DFT results

[PBEsol] Tl3AsS3 [R3m], +2% biaxial strain in the (11-20) plane: calculated smallest direct gap = 0.840 eV
[r2SCAN] Cu2InGaO4 [C2/m], +1% uniaxial strain along [001]: lattice constant a = 11.60 Å, lattice constant b = 3.117 Å, lattice constant c = 5.520 Å, density = 6.323 g/cm³, mean distance to the nearest neighbour = 1.897 Å, shortest distance from Ga to its first shell of neighbours = 1.990 Å
[PBE] BaCaMg4Bi4 [No. 10] (remark: doubtful: it includes the strain energy of another functional's geometry): energy of formation = -0.6 eV per atom
[LDA] ordered In0.75Ga0.25S [No. 156]: calculated smallest direct gap = 0.654 eV
[LDA+SOC] simple cubic elemental antimony (remark: doubtful): density of states within about 0.2 eV of the Fermi level = 0.496 states/eV per atom
[HSE06@PBE] M'-yttrium orthotantalate [No. 13], ε_biax = -2.25% in the (001) plane, all other strains zero: calculated smallest direct gap = 6.413 eV [experiment: unstrained YTaO4 (C2/c): band gap 5.0 eV (transmittance)]
[r2SCAN] Ga4Al2P3As3 [No. 156], uniaxial strain ∥ [11-20]: -1%: volume = 21 Å³ per atom
[PBE+D3] Pb3ZnS4 [No. 166], at p = 2 GPa (remark: doubtful: the gap is so narrow that the bands may be crossed or inverted): calculated smallest direct gap = 0.414 eV
[PBE] FeNi3Si2 [No. 164]: energy of formation = -0.4 eV per atom
[PBE] Ni3Cu3Sn2 [No. 25]: lattice constant a = 4.311 Å, lattice constant b = 5.436 Å, lattice constant c = 4.678 Å, density = 9.152 g/cm³, mean distance to the nearest neighbour = 2.614 Å, shortest distance from Cu to its first shell of neighbours = 2.554 Å
[LAK] anti-CdI2-type disilver oxide, biaxial ε_∥ = +4.5%, (0001) plane: density of states within about 0.2 eV of the Fermi level = 0.524 states/eV per atom, mean Fermi velocity = 3.258 10⁵ m/s, energy relative to the unstrained cell = 7.473 meV/atom, mean in-plane stress, positive in tension = 1.350 GPa
[PET-OMat-S (machine-learned potential)] CuAu-ordered Ga2AsSb [P-4m2]: energy of formation = -0.2 eV per atom
[WC] VNbO4 [No. 115]: largest spin moment on one atom = 1.406 μB
[HSE06@PBE] GST-124 (GeSb2Te4), 2D sheet (remark: doubtful): electron affinity = 4.5 eV
[vdW-DF-cx] B20 NiSi [P213]: calculated band gap = 0.0 eV [experiment: NiSi (Pnma): band gap 0 eV (metallic, no gap)]
[PW91] ordered W0.75Mo0.25 [No. 10]: density of states within about 0.4 eV of the Fermi level = 0.536 states/eV per atom
[PBE+D3(BJ)] indium(II) sulfide (InS) [No. 194], starting prototype: NiAs: energy of formation = -0.5 eV per atom [experiment: InS (Pnnm): formation enthalpy -140 kJ/mol (298 K, thermochemical tables)]
[MACE-MPA-0 (machine-learned potential)] NaBiTi2O6 [P4mm] (remark: doubtful: it relaxed to a cell whose proportions differ from the given one's by over 8%): energy relative to the C2/m structure = -14.27 meV/atom
[PBEsol] B2AsSb [No. 156], biaxial ε_∥ = -0.8%, (0001) plane (remark: without LO-TO splitting): top optical phonon = 678 cm⁻¹
[r2SCAN] B2 nickel monoaluminide: bulk modulus = 185 GPa [experiment: bulk modulus 158 GPa]
[PBE] SrAl2TiO6 [No. 123]: lowest optical phonon at the zone centre (negative if imaginary) = -389.1 cm⁻¹
[PBEsol] Na2TaNbO6 [No. 146], biaxial ε_∥ = +1%, (0001) plane: volume = 12 Å³ per atom
[PBEsol] cubic Li3Bi [Fm-3m], -2.25% uniaxial strain along [111]: hole mass (harmonic mean over directions) = 0.185 m_e, energy relative to the unstrained cell = 3.090 meV/atom, uniaxial stress, positive in tension = -2.173 GPa
[HSE06] ordered Cd0.5Hg0.5S [No. 156]: calculated band gap = 1.1 eV